First-principles data

Experiment gives MgCl2 (R-3m) a volume of 21.88 Å³/atom (diffraction). MACE-MPA-0+D3(BJ) (machine-learned potential) predicts that alpha-MgCl2 (R-3m) has a cell volume per atom of 21.9 A^3/atom.